## C$_{4}$Mo$_{3}$Nb$_{5}$ (Cm, no. 8)
PBEsol results
B$_{0}$: 249 GPa

## AuIn$_{2}$Pd (Fm-3m, no. 225)
LDA results
near-Fermi-level density of states (DOS, window half-width ≈ 0.2 eV): 0.244 states/eV per atom
mean magnitude of the group velocity on the Fermi surface: 11.19 10⁵ m/s

## CCuV$_{2}$ (R-3m, no. 166)
RPA@r2SCAN results
ΔE$_{f}$: -0.24 eV per atom

## CORu$_{2}$ (I4$_{1}$/amd, no. 141)
LDA results
near-Fermi-level density of states (DOS, window half-width ≈ 0.2 eV): 0.987 states/eV per atom

## BaGa$_{2}$In$_{2}$ (I4/mmm, no. 139), +1.2% biaxial strain parallel to (110)
OFR2 results
calculated band-gap energy: 0.00 eV

## CuLa$_{2}$ (Pnnm, no. 58)
MACE-MPA-0 (machine-learned potential) results
volume: 31.5 A^3/atom

## Au$_{2}$Cu$_{2}$InSn (I4mm, no. 107)
MACE-MPA-0 (machine-learned potential) results
Hill shear modulus: 20.51 GPa
Young's modulus (Voigt–Reuss–Hill average): 56.70 GPa
elastic modulus C$_{11}$: 99.69 GPa
elastic modulus C$_{12}$: 62.18 GPa
elastic modulus C$_{13}$: 71.60 GPa
elastic modulus C$_{33}$: 121.8 GPa

## In$_{3}$Rh$_{4}$Ti (P4/mmm, no. 123)
BEEF-vdW results
near-Fermi-level density of states (DOS, window half-width ≈ 0.2 eV): 0.516 states/eV per atom

## AuInSe$_{2}$ (C2, no. 5)
evGW0@PBEsol results
calculated band-gap energy: 1.51 eV

## BeHgZn₂Te₄ (P4̄m2, #115)
PBEsol results
elastic modulus C$_{13}$: 40.49 GPa
elastic modulus C$_{33}$: 72.99 GPa
elastic modulus C$_{44}$: 30.08 GPa
VRH Poisson's ratio: 0.301
polycrystalline longitudinal sound velocity: 3.581 km/s
polycrystalline transverse sound velocity: 1.911 km/s

## In$_{4}$N$_{4}$SZn (R3m, no. 160), +2% biaxial strain parallel to (0001)
HSE06 results
calculated min. direct gap: 0.416 eV

## As$_{3}$PSc$_{4}$ (Cmmm, no. 65), +1.5% strain applied along the [010] axis
HSE06 results
volume: 20.2 A^3/atom

## BiHfLaO$_{6}$ (P312, no. 149)
PBEsol results
volume: 15.0 A^3/atom

## Nb2GaAl3 (R-3m)
HSE06 results
minimum optical phonon frequency ω$_{min}$ at the Γ point (imaginary modes negative): 93.70 cm-1

## C$_{4}$Mo$_{2}$NbV (Cmmm, no. 65)
optPBE-vdW results
remark: doubtful: it includes the strain energy of another functional's geometry
ΔE$_{f}$: -0.25 eV per atom

## Au$_{2}$Si$_{5}$Sr$_{2}$Zn (Amm2, no. 38), +1% strain applied along the [100] axis
HSE06 results
calculated band-gap energy: 0.00 eV

## N$_{3}$O$_{4}$Si$_{2}$Y$_{3}$ (I-4m2, no. 119)
MACE-MPA-0 (machine-learned potential) results
minimum optical phonon frequency ω$_{min}$ at the Γ point (imaginary modes negative): 104.1 cm-1

## In4GaAs5 (Imm2)
SevenNet-l3i5 (machine-learned potential) results
remark: without LO-TO splitting
highest Γ-point phonon frequency: 220 cm-1
experiment: In0.8Ga0.2As (alloy, F-43m): highest zone-centre phonon 250 cm⁻¹ (far-infrared reflectivity)

## Ge$_{2}$Se$_{5}$Sn$_{4}$Te (P3m1, no. 156), -1.5% biaxial strain parallel to (11-20)
r²SCAN results
strain-induced change in total energy: 2.655 meV per atom
direction-averaged in-plane stress σ$_{ip}$ (positive for tension): -1.084 GPa

## Ga$_{2}$N$_{4}$SnZn (Pm, no. 6)
PBEsol results
B$_{0}$: 164 GPa

## Ge$_{4}$LuTa (Amm2, no. 38)
HSE06 results
ΔE$_{f}$: -0.36 eV per atom

## BaCa$_{3}$Pb$_{8}$ (R32, no. 155)
rev-vdW-DF2 results
calculated band-gap energy: 0.00 eV

## AsIn$_{3}$O$_{4}$ (P6$_{3}$, no. 173)
r²SCAN results
B$_{0}$: 15 GPa

## BaO$_{8}$P$_{2}$Ti (P-3m1, no. 164)
HSE06 results
remark: doubtful
directionally averaged hole effective mass (harmonic mean): 1.983 m_e